tungsten oxytetrachloride in I4 / r2SCAN / volume per atom: 25.6 Å³/atom [lab value: volume 23.94 Å³/atom (diffraction)]